DFT results

r2SCAN+rVV10 gives K2LiGaAs2 [Cmce, orthorhombic] an enthalpy of formation of -0.73 eV atom⁻¹.
r2SCAN+rVV10 predicts that the (100) face of Ag2SnSe2S [Cmc2_1, orthorhombic] has a depth of the conduction band minimum below the vacuum level in semilocal DFT of 5.10 eV and an IE (semilocal DFT) of 5.42 eV.
r2SCAN gives interstitial H in Zr3Zn2O [P4132] a binding energy (BE) of one additional H atom of 0.41 eV, a relaxation volume of one H interstitial of 3.4 Å3 and a change in the cell's net magnetic moment due to a single hydrogen interstitial of -0.30 μ_B.
r2SCAN gives BaPtSb [P-6m2, hexagonal] a net spin moment of 0.00 Bohr magnetons per atom.
r2SCAN+rVV10 predicts that a neutral Cd vacancy defect (v(Cd)) in ordered Cd0.75Zn0.25Te [I-42m, tetragonal] has a change in net spin moment caused by a single vacancy of 0.00 μ_B.
r2SCAN gives orthorhombic chromium monoboride a mean atomic volume of 8.3 Å^3/atom. Experiment gives CrB (Cmcm) a volume of 8.50 Å³/atom (diffraction).
r2SCAN+rVV10 gives pyrochlore gadolinium hafnate a maximum local magnetic moment of 6.85 μ_B, a J_s of 0.00 T and a min(E_non-FM) − E_FM of -2 meV per magnetic atom.
r2SCAN gives GaTiTaO6 [P4_2nm, tetragonal] a self-trapped electron level depth of 1.12 eV, a self-trapping energy of the electron polaron of 0.29 eV and a depth of the self-trapped electron level on Ta of 0.00 eV.
r2SCAN predicts that the (301) surface of Nb8Zn [I4/mmm] has a WF of 4.49 eV.
r2SCAN gives Ti4BN3 [Pm-3m, cubic] an enthalpy of formation of -1.63 eV atom⁻¹.
r2SCAN, against HSE06's band edges predicts that the S interstitial (S(i)) in scheelite-type erbium orthovanadate (remark: 4f levels left out) has an E_C − E_D of 1.57 eV, an acceptor level above the VBM of 3.18 eV and an ionisation energy of the defect's deepest level with respect to the closer band edge of 2.08 eV.
r2SCAN predicts that Lu2CoRu3 [R-3m, rhombohedral] has a mean atomic volume of 16.4 Å^3/atom.
r2SCAN predicts that the (11-20) surface of Hf2CoAl3 [P63/mmc] has a WF of 4.35 eV.
r2SCAN predicts that HgP [R-3m, rhombohedral] has a calculated density of 7.93 g/cm³.
r2SCAN gives Nd2MgNi2 [P4/mbm, tetragonal] (remark: 4f moments left out) a net spin moment of 0.00 Bohr magnetons per atom.
r2SCAN predicts that the (101) face of InV3O9 [C2/c, monoclinic] (remark: on (101), next to O) has an energy of dissociatively adsorbed H2 with adjacent fragments, using the r²SCAN functional of -0.75 eV.
r2SCAN predicts that the (11-1) face of Sr5YO6 [C2/m, monoclinic] has an E_surf of 0.51 J m-2.
r2SCAN+rVV10 gives the (20-25) surface of Mg2Ni3P [R-3m] (no spin) an E_surf of 1.82 J m-2.
r2SCAN predicts that Ba4Cu2Sc2O9 [Fmmm, orthorhombic] has a mean atomic volume of 16.0 Å^3/atom.
r2SCAN gives the (102) face of MgGa2GeN4 [I-42m, tetragonal] an ionization potential (IP) of 5.26 eV.
r2SCAN gives Zr16BiAs15 [Im-3m, cubic] a mean atomic volume of 20.7 Å^3/atom.
the study of a defect in HSE06 (with r2SCAN's lattice and size correction) predicts that a Nb-for-Ti substitution (Nb(Ti)) in Zr5Ti7O24 [Pc, monoclinic] has a depth of the defect donor level from the conduction band edge (HSE06 hybrid functional) of 0.89 eV and a HSE06-calculated depth ΔE of the deepest defect level from the closer of E_c and E_v of 0.89 eV.
r2SCAN predicts that ScHf5N4 [C2/m, monoclinic] has an elongation of the equilibrium crystal habit of 1.01, an equilibrium morphology flatness of 1.03, a percentage area of the main crystallographic form in the equilibrium habit of 59.3 %, a surface energy weighted by Wulff facet area fractions of 1.77 J m-2, an energy of formation for a particle 5 nanometres in size of -1.369 eV atom⁻¹ and an ECS sphericity of 0.84.
r2SCAN predicts that TaPd15Se32 [P1] has an enthalpy of formation of -0.33 eV atom⁻¹.